Simulation summary

MoTaSe₄, ultrathin sheet | PET-OMAD-S (machine-learned potential) | formation energy from the elements -0.77 eV atom⁻¹
β-quartz SiO₂ | MACE-MPA-0+D3(BJ) (machine-learned potential) | formation energy from the elements -2.99 eV atom⁻¹ [lab value: SiO2 (low-temperature quartz, P3121): formation enthalpy -911.5 kJ/mol, or -3.149 eV/atom (298 K)]
ordered Sn₀.₃₇₅Ge₀.₃₇₅Si₀.₂₅ [P3m1] | r2SCAN (remark: doubtful: it includes the strain energy of another functional's geometry) | formation energy from the elements 0.10 eV atom⁻¹
famatinite-type Cu₃AsSe₄ | vdW-DF-C09 | formation energy from the elements -0.01 eV atom⁻¹ [lab value: formation enthalpy -146.3 kJ/mol (powder, 298 K, EMF)]
Zn3SSe2 [P4/nmm] | LDA | formation energy from the elements -0.51 eV atom⁻¹
BiCr₂FeO₈ [P3̄m1] | PBE+U | formation energy from the elements -1.62 eV atom⁻¹
PtPdSi₂ [P2₁/m] | r²SCAN+rVV10 (remark: doubtful: it includes the strain energy of another functional's geometry) | formation energy from the elements -0.61 eV atom⁻¹
scacchite (MnCl₂) [R3̄m] | rev-vdW-DF2 (remark: not the ground state) | formation energy from the elements -1.17 eV atom⁻¹ [lab value: formation enthalpy -482.3 kJ/mol, or -1.666 eV/atom (298 K)]
Co₄MoTa [F4̄3m] | PBE | formation energy from the elements -0.09 eV atom⁻¹
TaNbN2 [P-6] | SevenNet-0 (machine-learned potential) | formation energy from the elements -0.93 eV atom⁻¹
Al₂W₃Ti₃C₄ [P3̄m1] | LDA (remark: doubtful: it includes the strain energy of another functional's geometry) | formation energy from the elements -0.53 eV atom⁻¹
ZnPbCs₂Br₆ [I4/m] | PET-OMat-S+D3(BJ) (machine-learned potential) | formation energy from the elements -1.51 eV atom⁻¹